{"formula": "orthorhombic bismuth tungsten oxide BiWO₄", "sg": "Cmcm", "xc": "HSE06", "calculated band gap E_g [eV]": 0.00}
{"formula": "trigonal indium tin antimonide InSnSb", "sg": "P3m1", "case": "O interstitial (Oᵢ)", "xc": "r2SCAN+rVV10", "binding energy for single-O insertion [eV]": 2.14, "partial atomic volume of a single added O atom [Å^3]": 11.7, "M_tot(host cell + one O atom) − M_tot(host cell) [Bohr magnetons]": 0.00}
{"formula": "monoclinic sodium tantalum nickel selenide Na₂TaNiSe₄(1 0 -3)", "sg": "C2/c", "xc": "r2SCAN+rVV10", "surface formation energy [J m-2]": 0.27}
{"formula": "monoclinic CaV₂O₆ (calcium metavanadate)", "sg": "C2/m", "xc": "HSEsol", "formation energy from the elements [eV per atom]": -2.74, "expt.": "formation enthalpy = -2329 kJ/mol (298 K, Kubaschewski's thermochemical tables)"}
{"formula": "trigonal Na₂BaMnV₂O₈", "sg": "P-3", "case": "neutral missing O atom (Va(O))", "xc": "r2SCAN+U", "ΔM_tot per vacancy [Bohr magnetons]": 0.00}
{"formula": "monoclinic LiSbO₂", "sg": "C2/c", "xc": "DD-r2SCANH with spin-orbit coupling", "calculated band gap E_g [eV]": 3.85}
{"formula": "monoclinic Y₁₅FeO₁₆(O₂)₈(2 0 -1)", "sg": "Cm", "xc": "r²SCAN", "surface formation energy [J m-2]": 1.00}
{"formula": "alpha-MoO3", "sg": "Pnma", "case": "interstitial F", "xc": "the study of a defect in HSE06 (with r2SCAN+rVV10's lattice and size correction)", "donor ionisation energy E_C − E_D calculated with HSE06 [eV]": 2.22, "E_A − E_VBM of the defect (HSE06) [eV]": 1.33, "deepest defect energy level above the VBM or below the CBM, whichever is closer (DFT-HSE06) [eV]": 1.33}
{"formula": "rhombohedral intermetallic Li₆Pt₂Cu(11-20)", "sg": "R-3m", "xc": "the study of adsorption in BEEF-vdW (on RPBE's structures)", "BEEF-vdW ensemble standard deviation of the CO adsorption energy [eV]": 0.28}
{"formula": "cubic La₃Sb₅O₁₂", "sg": "I-43m", "case": "Zn dopant on a Sb site (Zn(Sb))", "xc": "the study of a defect (r2SCAN, against HSE06's band edges)", "defect formation energy at mid-gap under the most favorable growth conditions [eV]": 0.72, "E_form (lowest-energy defect site, midgap E_F, growth conditions favouring the defect) [eV]": 0.72}
{"formula": "monoclinic barium titanium oxide Ba₂Ti₁₃O₂₂", "sg": "Cc", "xc": "r2SCAN+U", "formation energy from the elements [eV per atom]": -3.22}
{"formula": "monoclinic LiIn₂AsTe₂", "sg": "Cc", "case": "spin polarization neglected", "xc": "r²SCAN", "formation energy from the elements [eV per atom]": -0.62}